{"compound": "tetragonal CaGeN", "space_group": "P4/nmm, no. 129", "method": "hybrid DFT (HSE06)", "calculated band gap E_g [eV]": 0.00}
{"compound": "HgNb2O6", "space_group": "C2/m", "method": "hybrid DFT (HSE06)", "calculated band gap E_g [eV]": 3.62}
{"compound": "orthorhombic Zr5Co", "space_group": "Cmcm, no. 63", "method": "DFT (r2SCAN)", "calculated band gap E_g [eV]": 0.00}
{"compound": "hP12-WB2", "method": "DFT (r2SCAN)", "calculated band gap E_g [eV]": 0.00, "experiment": "band gap 0 eV (metallic, no gap)"}
{"compound": "trigonal ScAl2F9", "space_group": "P-3m1, no. 164", "method": "hybrid DFT (HSE06)", "calculated band gap E_g [eV]": 9.32}
{"compound": "Gd2Sn2O7", "space_group": "Fd-3m", "method": "hybrid DFT (HSE06)", "calculated band gap E_g [eV]": 4.53, "experiment": "band gap 4.9 eV (experimental value quoted from Pei et al.)"}
{"compound": "orthorhombic Cs2Pd2RhSe4", "space_group": "Fmmm, no. 69", "method": "hybrid DFT (HSE06)", "calculated band gap E_g [eV]": 1.53}
{"compound": "monoclinic KSbS2", "space_group": "C2/c, no. 15", "method": "DFT (r2SCAN)", "calculated band gap E_g [eV]": 1.83, "experiment": "band gap 1.67 eV (polycrystal, 300 K, database entry flagged as not calculated)"}
{"compound": "chalcopyrite AgInTe2", "method": "G0W0 with spin-orbit coupling", "calculated band gap E_g [eV]": 0.82, "experiment": "band gap 0.97 eV (chalcopyrite, 300 K)"}
{"compound": "triclinic Mg2Mn3O7", "space_group": "P-1, no. 2", "method": "DFT (r2SCAN)", "calculated band gap E_g [eV]": 0.61}
{"compound": "rhombohedral ZnAlPSe", "space_group": "R3m, no. 160", "method": "hybrid DFT (HSE06)", "calculated band gap E_g [eV]": 2.91}
{"compound": "monoclinic LaZrTa3O11", "space_group": "C2, no. 5", "method": "hybrid DFT (HSE06)", "calculated band gap E_g [eV]": 4.96}
{"compound": "orthorhombic BaInAlTe4", "space_group": "I222, no. 23", "method": "DD-r²SCANH with spin-orbit coupling", "calculated band gap E_g [eV]": 1.95}
{"compound": "Cu2FeO2(BO3) ludwigite", "method": "hybrid DFT (HSE06)", "calculated band gap E_g [eV]": 3.14}
{"compound": "ScCrTeO6", "space_group": "P-31c", "method": "hybrid DFT (HSE06)", "calculated band gap E_g [eV]": 4.20}
{"compound": "TlCu2NbS4", "space_group": "Ama2", "method": "r²SCANh", "calculated band gap E_g [eV]": 2.44}